First-principles data

1. monoclinic Fe₂Pd₈Au [C2/m]: MACE-MPA-0 (machine-learned potential) atomic volume 15.2 A^3/atom
2. La2PtAl6Si4 [R-3m]: DFT (r2SCAN) atomic volume 20.7 A^3/atom
3. monoclinic Cs₂ZnSbH [P2₁/m]: DFT (PBEsol) atomic volume 34.3 A^3/atom
4. tetragonal La₂Ru₄AlIn₃B₂ [I4mm]: DFT (PBEsol) atomic volume 17.8 A^3/atom
5. trigonal CsLiTeBr₆ [P312]: mBEEF atomic volume 39.6 A^3/atom
6. hexagonal Zr₃RhPd₂Al₃ [P6̄2m]: PET-MAD-S 1.6 (machine-learned potential) (remark: doubtful: it relaxed to a cell whose proportions differ from the given one's by over 8%) atomic volume 17.5 A^3/atom
7. monoclinic VSe₂ [C2/m]: rev-vdW-DF2 atomic volume 19.3 A^3/atom
8. trigonal HfTaZr [P3m1]: DFT (r2SCAN) (remark: doubtful) atomic volume 21.0 A^3/atom
9. orthorhombic AgGa₂AsSe₂ [F222]: PET-OMat-S (machine-learned potential) atomic volume 25.2 A^3/atom
10. RbTlI2 [R-3m]: hybrid DFT (HSE06) atomic volume 48.3 A^3/atom
11. trigonal Pt₄Ag₂Se₃S₃ [P3m1]: hybrid DFT (HSE06) atomic volume 20.0 A^3/atom
12. monoclinic TaOs [C2/c]: DFT (r2SCAN) atomic volume 16.1 A^3/atom
13. monoclinic KFeCl₄ [P2₁/c]: MACE-MPA-0 (machine-learned potential) atomic volume 31.5 A^3/atom [measured: KFeCl4 (P21): volume 29.37 Å³/atom (293 K, diffraction)]
14. PbB2O3F2 [P31m]: rev-vdW-DF2 atomic volume 10.5 A^3/atom
15. tetragonal Sr₄Ag₄TeS₃Br₄ [I4mm]: DFT (PBEsol) atomic volume 24.7 A^3/atom
16. cubic ZrMnRhGe [F4̄3m]: DFT (r2SCAN) atomic volume 14.6 A^3/atom
17. cubic TiTaW₂ [F4̄3m]: EAM (force field) atomic volume 16.8 A^3/atom
18. rock-salt LaS [Fm-3m]: DFT (r2SCAN) atomic volume 25.5 A^3/atom [measured: volume 25.08 Å³/atom (diffraction)]
19. orthorhombic FeIr₃Zn₂ [Cmmm]: DFT (r2SCAN) atomic volume 13.5 A^3/atom
20. orthorhombic ordered In₀.₅Ga₀.₅ [Cmmm]: hybrid DFT (HSE06) atomic volume 22.6 A^3/atom
21. V2CGe [R3m]: SevenNet-l3i5 (machine-learned potential) atomic volume 12.0 A^3/atom
22. TiV5Cr2 [I4/mmm]: DFT (PBEsol) atomic volume 12.8 A^3/atom
23. monoclinic MgHgZn₆S₄Te₄ [Pm]: DFT (PBEsol) atomic volume 24.6 A^3/atom
24. tetragonal MgSc₄Al₅ [P4/mmm]: DFT (PBEsol) atomic volume 18.8 A^3/atom
25. monoclinic Ga₄BNP₄ [Cm]: DFT (PBEsol) atomic volume 16.3 A^3/atom
26. cubic Sr₂Ir [Fm3̄m]: r2SCAN+D3(BJ)-ATM atomic volume 30.8 A^3/atom
27. Y₂C electride: PET-OMAD-S (machine-learned potential) atomic volume 22.2 A^3/atom [measured: volume 22.71 Å³/atom (diffraction)]
28. monoclinic Ti₃RhCo₂Ir₆ [P2/m]: hybrid DFT (HSE06) atomic volume 13.4 A^3/atom
29. trigonal Cu₂TiF₆ [P3̄1m]: DFT (r2SCAN) atomic volume 11.8 A^3/atom
30. tetragonal BeCN₂ [I4̄m2]: r2SCAN+rVV10 atomic volume 9.4 A^3/atom
31. rhombohedral Lu₂PbCl₂ [R3̄m]: r2SCAN+D3(BJ) atomic volume 27.2 A^3/atom
32. monoclinic Mg₅Ag₆Pb [C2/m]: PET-OMat-S (machine-learned potential) atomic volume 19.5 A^3/atom